According to r2SCAN, B4AsN3 [#215] has an atomic volume of 7.7 Å^3/atom. At the TPSS level, WGe [#129] shows an atomic volume of 15.2 Å^3/atom. At the r2SCAN+D3(BJ)-ATM level, ilmenite-type ZnTiO3 [R-3] (+1.5% uniaxial strain along [0001]) shows an atomic volume of 10.3 Å^3/atom. According to vdW-DF3-opt1, Mg2CdO3 [#164] (at 4 GPa) has an atomic volume of 10.3 Å^3/atom. At the rVV10 level, HfZr2Al [#123] shows an atomic volume of 21.0 Å^3/atom. According to r2SCAN, TaCo2Al [#123] has an atomic volume of 12.6 Å^3/atom. According to r2SCAN, TiMo2Ir [F-43m] has an atomic volume of 15.2 Å^3/atom. At the HSE06 level, Sn3Ge5 [P-4m2] (-0.75% biaxial strain in the (110) plane) shows an atomic volume of 27.1 Å^3/atom. According to HISS, CuZnAlSe3 [#8] has an atomic volume of 22.1 Å^3/atom. At the PBEsol level, Zn6SeTe3S2 [#5] shows an atomic volume of 19.7 Å^3/atom. At the PBEsol level, InAl2NAs2 [#8] (at 8 GPa) shows an atomic volume of 17.7 Å^3/atom. According to vdW-DF2, Si3H12GaN [#160] has an atomic volume of 12.9 Å^3/atom. At the r2SCAN level, NbVPt8 [#65] shows an atomic volume of 15.2 Å^3/atom. At the r2SCAN level, Nb3V2Cr [#65] shows an atomic volume of 15.4 Å^3/atom. At the r2SCAN+D4 level, CdS [P42/mnm] shows an atomic volume of 26.3 Å^3/atom. Experiment gives CdS (F-43m) a volume of 24.81 Å³/atom (diffraction). According to LDA, CoMn2Ni [P4/mmm] (remark: not the ground state; doubtful) has an atomic volume of 9.9 Å^3/atom. At the GFN1-xTB (tight binding) level, GaAl5As6 [#25] shows an atomic volume of 22.0 Å^3/atom. At the r2SCAN level, MgLa2SiO6 [R-3] shows an atomic volume of 11.1 Å^3/atom. According to BEEF-vdW, AlB4N5 [#82] (at 4 GPa) has an atomic volume of 6.7 Å^3/atom. At the PBEsol level, ordered Rb0.75K0.25I [#65] (-1% biaxial strain in the (001) plane) shows an atomic volume of 46.6 Å^3/atom. According to r2SCAN, AgAuZnCl4 [#82] has an atomic volume of 26.9 Å^3/atom. At the PET-OMAD-S+D3(BJ) (machine-learned potential) level, ordered Hf0.5Ti0.5SSe [#1] shows an atomic volume of 19.7 Å^3/atom. At the PBEsol level, ordered Ga0.25In0.75As0.75Sb0.25 [#156] shows an atomic volume of 28.4 Å^3/atom. At the r2SCAN level, ordered Cd0.75Zn0.25Se0.25Te0.75 [#160] (-1.5% biaxial strain in the (10-10) plane) shows an atomic volume of 31.4 Å^3/atom. At the PET-MAD-S 1.6+D3(BJ) (machine-learned potential) level, β-cristobalite SiO2 [#122] (+3% biaxial strain in the (100) plane) shows an atomic volume of 15.6 Å^3/atom. As measured, unstrained SiO2 (P3121) has a volume of 12.62 Å³/atom (diffraction). At the r2SCAN+rVV10 level, SrLaPt2Sb2 [#164] shows an atomic volume of 26.1 Å^3/atom. According to PET-OMat-S (machine-learned potential), MgMoNi2C [#123] has an atomic volume of 12.3 Å^3/atom. According to r2SCAN, famatinite Cu3SbS4 has an atomic volume of 19.4 Å^3/atom. When Cu3SbS4 (I-42m) is measured, the volume is 19.55 Å³/atom (diffraction). At the PET-OMAD-S (machine-learned potential) level, Y2SbTe [#123] shows an atomic volume of 28.2 Å^3/atom. According to HSEsol, Fe7Pd [#229] has an atomic volume of 12.3 Å^3/atom. At the HSE06 level, Ti2Nb2Ru [#139] shows an atomic volume of 16.1 Å^3/atom. According to r2SCAN+rVV10, Nb3Se2Te4 [#156] (at 1 GPa) has an atomic volume of 25.5 Å^3/atom.